Simulation summary

When a sheet of MoWTe3S is calculated with DFT-HSE06, the calculated direct band gap is 1.448 eV. When Se4TaW (space group P-6m2) is calculated with PBE+D3(BJ), the near-Fermi-level density of states (DOS, window half-width ≈ 0.2 eV) is 0.431 states/eV per atom. When fluorite CdF2 (at the lattice parameters of CaF2) is calculated with DFT-PBE, the electron effective mass m* is 0.38 mₑ. In experiments on unstrained CdF2 (Fm-3m), the electron mass is 0.4 m_e. We ran GFN1-xTB (tight binding) on 6H-CSi (initial space group P63mc, form 1) and found that its average volume per atom is 11.3 Å3/atom. When it is measured, the volume is 10.36 Å³/atom (6-layer polytype, diffraction). We ran DFT-PBE on layered perovskite Sr2RuO4 (space group I4/mmm) (-1.6% biaxial strain in the (001) plane) and found that its a-axis lattice constant is 3.819 Å, its unit-cell edge length c is 13.02 Å, its calculated density is 5.952 g/cm3, its average nearest-neighbor distance ⟨dNN⟩ is 2.126 Å, its shortest Sr nearest-neighbour distance is 2.464 Å and its longest center-to-vertex distance in the Sr coordination polyhedron is 2.717 Å. When unstrained Sr2RuO4 (I4/mmm) is measured, a = 3.864, c = 12.73 Å (100 K, synchrotron powder XRD). When unstrained Sr2RuO4 (K2NiF4 type, I4/mmm) is measured, the density is 5.911 g/cm³. When NSeTa (space group P21/c) is calculated with SevenNet-0 (machine-learned potential) (remark: doubtful: it relaxed to a cell whose proportions differ from the given one's by over 8%), the bulk modulus B is 132 GPa. We ran DFT-PBEsol on PtRhTi2 (space group P4/mmm) and found that its calculated density is 10.95 g/cm3, its average nearest-neighbor distance ⟨dNN⟩ is 2.692 Å, its a-axis lattice constant is 3.258 Å, its unit-cell edge length c is 5.624 Å and its average Ti-site bond length (14 nearest neighbors) is 2.875 Å. We ran SevenNet-0 (machine-learned potential) on AlGaIn2N4 (space group I-4) and found that its average volume per atom is 13.4 Å3/atom. When AsOSbZn (space group P4/nmm) (at 3 GPa) is calculated with DFT (LDA), the near-Fermi-level density of states (DOS, window half-width ≈ 0.2 eV) is 0.136 states/eV per atom. When Co (space group I4/mmm) is calculated with PBEsol+SOC, the near-Fermi-level density of states (DOS, window half-width ≈ 0.2 eV) is 1.232 states/eV per atom, the average vF is 3.518 10⁵ m/s and the largest atomic spin magnetic moment is 1.739 Bohr magnetons. Measurements on Co (phase not stated) find an ordered moment of 1.71 μB (for Co, net of 3d and 4s parts, neutron diffraction). We ran DFT-PBEsol on HfO4Ti (space group Pmn21) and found that its formation energy from the elements is -3.28 eV per atom. As measured, HfO4Ti (orthorhombic alpha-PbO2 type, disordered, Pbcn) has a formation enthalpy of -2034 kJ/mol, or -3.513 eV/atom (powder, 298 K, oxide-melt solution calorimetry with tabulated oxide enthalpies). When O8SiSn3 (space group R-3) is calculated with DFT-PBEsol, the min. optical phonon freq. at Γ (imag. as negative) is 90.13 1/cm, the average high-frequency dielectric constant is 5.256 and the n_avg (long-wavelength limit, mean over directions) is 2.293. When PdSn (space group Pm-3m) is calculated with DFT-PBEsol, the calculated electronic band gap is 0.00 eV. Experimentally, PdSn (B31, Pnma) has a band gap of 0 eV (a metal, no gap). We ran PET-OMat-S (machine-learned potential) on Rb2PdI6 (space group Fm-3m) (+3% uniaxial strain along [111], other dimensions held) and found that its energy relative to the unstrained structure is 1.791 meV per atom and its uniaxial stress (tension positive) is 0.441 GPa. We ran DFT-PBE on half-Heusler PdSbSc (remark: doubtful: the gap is so narrow that the bands may be inverted) and found that its directional harmonic mean hole mass ⟨1/mh*⟩⁻¹ is 0.293 mₑ. We ran DFT-r2SCAN on 2H-AgGaO2 and found that its ε(0) is 10.6. We ran CHGNet 0.3.0 (machine-learned potential) on a 2D sheet of SbTe4V (uniaxial ΔL/L0 = +1.5% along the in-plane direction orthogonal to a shortest lattice vector) (remark: doubtful: it relaxed to a cell whose proportions differ from the given one's by over 8%) and found that its energy relative to the unstrained structure is 0.193 meV per atom and its uniaxial stress (tension positive) is 0.093 N/m. We ran PET-MAD-S 1.6 (machine-learned potential) on Mg4SnN4 (space group P-43m) and found that its polycrystalline shear modulus in the Voigt-Reuss-Hill approximation is 89.75 GPa, its E_VRH is 214.2 GPa, its elastic modulus C11 is 235.2 GPa, its elastic modulus C12 is 56.82 GPa, its elastic modulus C44 is 90.14 GPa and its Poisson's ratio (Voigt–Reuss–Hill average) is 0.193. When Al2As3Ga4P3 (space group P3m1) is calculated with GFN1-xTB (tight binding), the bulk modulus B is 59 GPa. We ran MACE-MPA-0 (machine-learned potential) on Pb4Pt (space group P4/nbm) and found that its average volume per atom is 28.4 Å3/atom. Measurements on it find a volume of 26.55 Å³/atom (diffraction). We ran DFT-PBEsol on AlN (space group P63/mmc) (+1.5% uniaxial strain along [11-20]) and found that its directional harmonic mean hole mass ⟨1/mh*⟩⁻¹ is 0.670 mₑ, its energy relative to the unstrained structure is 3.063 meV per atom and its uniaxial stress (tension positive) is 7.698 GPa. When AgPt2Zn (space group Pmmm) is calculated with DFT-PBEsol, the a-axis lattice constant is 2.823 Å, the lattice parameter b is 3.669 Å, the unit-cell edge length c is 5.758 Å, the calculated density is 15.69 g/cm3, the average nearest-neighbor distance ⟨dNN⟩ is 2.705 Å and the shortest Pt nearest-neighbour distance is 2.684 Å. We ran DFT (LDA) on Ag2Se (space group Pn-3m) (at 1 GPa) and found that its a-axis lattice constant is 5.485 Å, its calculated density is 5.931 g/cm3, its average nearest-neighbor distance ⟨dNN⟩ is 2.375 Å, its shortest Ag nearest-neighbour distance is 2.375 Å, its longest center-to-vertex distance in the Ag coordination polyhedron is 2.375 Å and its relative volume change is -1.829 %. As measured, Ag2Se (orthorhombic, P212121) at ambient pressure has a density of 8.237 g/cm³ (293 K, X-ray diffraction). We ran WC on Co2Mn2N (space group P4/mmm) (+2% biaxial strain parallel to (110), zero out-of-plane strain) and found that its near-Fermi-level density of states (DOS, window half-width ≈ 0.2 eV) is 1.222 states/eV per atom, its spin polarisation in the vicinity of the Fermi level is -18.59 % and its largest atomic spin magnetic moment is 1.959 Bohr magnetons. When a 2D sheet of Te2W is calculated with Stillinger-Weber (force field), the in-plane ⟨Y2D⟩ is 83.70 N/m. When HfMnO6Sr2 (space group P4/mmm) (at the lattice parameters of Sr2HfTiO6) is calculated with DFT-PBE, the largest atomic spin magnetic moment is 2.797 Bohr magnetons. We ran DFT-PBE on HfO8Ti2Zr (space group C222) (under biaxial strain of +4.5% in the (001) plane) and found that its a-axis lattice constant is 5.786 Å, its lattice parameter b is 10.66 Å, its unit-cell edge length c is 5.248 Å, its calculated density is 5.061 g/cm3, its average nearest-neighbor distance ⟨dNN⟩ is 2.023 Å and its shortest Ti nearest-neighbour distance is 2.004 Å. We ran DFT-PBE on CdZnTe2 (space group Pmm2) and found that its a-axis lattice constant is 4.512 Å, its lattice parameter b is 4.512 Å, its unit-cell edge length c is 19.32 Å, its calculated density is 5.486 g/cm3, its average nearest-neighbor distance ⟨dNN⟩ is 2.747 Å and its shortest Te nearest-neighbour distance is 2.698 Å. When C3HfSi2 (space group P3m1) is calculated with DFT-PBEsol, the electron effective mass m* is 0.85 mₑ. When Hf2N5VZr2 (space group R-3m) is calculated with PET-OMat-S (machine-learned potential) (remark: without LO-TO splitting), the top zone-centre optical mode is 552 1/cm. When H2O6TeZr (space group R-3) (at 8 GPa) is calculated with DFT-r2SCAN, the electron effective mass m* is 1.01 mₑ. When Sb2SSeTe (space group R3m) (-2.25% biaxial strain in the (0001) plane, other dimensions held) is calculated with PET-MAD-S 1.6+D3(BJ) (machine-learned potential) (remark: without LO-TO splitting), the top zone-centre optical mode is 216 1/cm.